Computed values

TaO (space group R-3m) / r²SCAN / density of states within about 0.2 eV of the Fermi level 0.404 states/eV per atom / mean Fermi velocity 8.166 10⁵ m/s
ordered Sn$_{0.75}$Ge$_{0.25}$O$_2$ (space group P-4m2), pressurized to 2.5 GPa / r²SCAN / volume 12.6 Å³/atom
wurtzite CdS, uniaxial strain ∥ [0001]: +3% / HSE06 / calculated band gap 1.88 eV; vs measured: unstrained CdS (wurtzite, P63mc): band gap = 2.42 eV (at Γ)
O$_{12}$SeTe$_3$ (space group P2) / r²SCAN / volume 12.3 Å³/atom
CuIr$_2$Sc$_3$ (space group Cmmm) / r²SCAN / phonon-limited resistivity at 300 K 12.5 μΩ cm
Al$_3$AsIn$_4$P$_6$ (space group R3m) / PET-OMAD-S (machine-learned potential) / lowest optical phonon at the zone centre (negative if imaginary) 32.81 cm⁻¹
ZrSiO4 (space group I41/amd), +1% biaxial strain in the (110) plane / PET-OMat-S+D3(BJ) (machine-learned potential) / volume 11.1 Å³/atom; vs measured: unstrained ZrSiO4 (I41/amd): volume = 10.91 Å³/atom (diffraction)
B$_4$VZr (space group Immm) / r²SCAN / formation energy -0.81 eV/atom
NiRh$_2$Sc (space group P4/mmm) / PBEsol (remark: without LO-TO splitting) / highest zone-center phonon frequency 267 cm-1
TaCo4Al5 (space group P4/mmm) / SevenNet-0 (machine-learned potential) / lowest optical phonon at the zone centre (negative if imaginary) 64.82 cm⁻¹
Ga$_2$In$_2$SSe$_3$ (space group Pm), biaxial ε$_∥$ = -2%, (001) plane / PET-OMat-S+D3(BJ) (machine-learned potential) / energy relative to the unstrained cell 6.317 meV/atom / mean in-plane stress, positive in tension -2.037 GPa
Ga$_4$HgP$_4$Te (space group R3m) / HSE06 / calculated band gap 0.38 eV
Au$_2$InZr$_3$ (space group P4/mmm) / r²SCAN / formation energy -0.51 eV/atom
Mo$_2$RuTi (space group Immm), cell parameters taken from TiV$_2$Ru / r²SCAN / mean distance to the nearest neighbour 2.562 Å / mean distance from the Mo site to its 14 nearest neighbours 2.800 Å
CrNZr$_2$ (space group P-3m1) / r²SCAN / net magnetic moment 0.00 μB/atom
S$_5$Sn$_4$ (space group I4/m), biaxial ε$_∥$ = +2.4%, (110) plane / HSEsol (remark: doubtful: the cells may differ in a second way, such as a distortion that only some of them made, so their differences needn't come from the stated change) / density of states within about 0.2 eV of the Fermi level 0.121 states/eV per atom / energy relative to the unstrained cell 1.372 meV/atom / mean in-plane stress, positive in tension 1.019 GPa
In$_2$S$_3$Sb$_2$Se$_3$ (space group R3m) / HSE06+D3(BJ) / volume 23.6 Å³/atom
As$_2$LaZr (space group R-3m) / r²SCAN+rVV10 / resistivity times mean free path, ρλ (in the basal plane) 17.00 10⁻¹⁶ Ω m² / resistivity times mean free path, ρλ (along c) 18.67 10⁻¹⁶ Ω m²
CoPd3 (space group P4/mmm), +2% biaxial strain in the (001) plane / PBEsol / lattice constant a 2.750 Å / lattice constant c 7.317 Å / density 11.35 g/cm³ / mean distance to the nearest neighbour 2.617 Å / shortest distance from Co to its first shell of neighbours 2.573 Å / longest distance from Co to its first shell of neighbours 2.750 Å
8H-SZn (space group P6$_3$mc), under biaxial strain of -3.6% in the (10-10) plane, other dimensions fixed / MACE-MPA-0 (machine-learned potential) / energy relative to the unstrained cell 29.34 meV/atom / mean in-plane stress, positive in tension -7.051 GPa
CuNa$_2$S$_4$Ta (space group I-42m) / HSEsol / calculated smallest direct gap 2.853 eV / elastic constant C11 49.72 GPa / elastic constant C12 33.27 GPa / elastic constant C13 31.59 GPa / elastic constant C33 65.37 GPa / elastic constant C44 -2.62 GPa
TaAu (space group Cmme) / LDA / formation energy -0.13 eV/atom
SnCd4Se2Te3 (space group R3m) / HSE06 / density of states within about 0.2 eV of the Fermi level 0.119 states/eV per atom
Al$_4$Ru$_2$ScTi$_5$ (space group I4mm) / SevenNet-0 (machine-learned potential) / formation energy -0.56 eV/atom
BiS$_4$Sb$_3$Te$_2$ (space group Cm), uniaxial strain ∥ [010]: -2% / r²SCAN+D3(BJ) (remark: without LO-TO splitting) / highest zone-center phonon frequency 266 cm-1
Cd4SSeTe2 (space group I-42m) / PBEsol / hole mass (harmonic mean over directions) 0.139 m_e / shear modulus (Hill average) 14.80 GPa / Young's modulus (Hill average) 40.26 GPa / elastic constant C11 60.41 GPa / elastic constant C12 42.36 GPa / elastic constant C13 41.80 GPa
LuScSe$_2$ (space group P4/mmm) / PBEsol / lowest optical phonon at the zone centre (negative if imaginary) 41.65 cm⁻¹
Ga$_4$Hf$_4$Mo$_3$V (space group I-42m) / PET-OMat-S (machine-learned potential) / formation energy -0.34 eV/atom
CeFeGe$_3$ (space group I4mm), uniaxial strain ∥ [001]: +1% / PBEsol (remark: doubtful: the average over energy may be far from the value at the Fermi level itself, and can even change the other way) / density of states within about 0.2 eV of the Fermi level 1.087 states/eV per atom
I$_6$InNa$_2$Sb (space group R3) / PBEsol / elastic Debye temperature 100.5 K
InTa$_3$ (space group P4/mmm) / PBEsol / elastic constant C13 126.6 GPa / elastic constant C33 216.5 GPa / elastic constant C44 103.5 GPa / Drude plasma energy (mean over directions) 3.763 eV / Drude plasma energy (along c) 3.010 eV / resistivity times mean free path, ρλ (mean over directions) 17.17 10⁻¹⁶ Ω m²
Pt$_2$TeY$_2$ (space group P-6m2) / HSE06 / volume 25.8 Å³/atom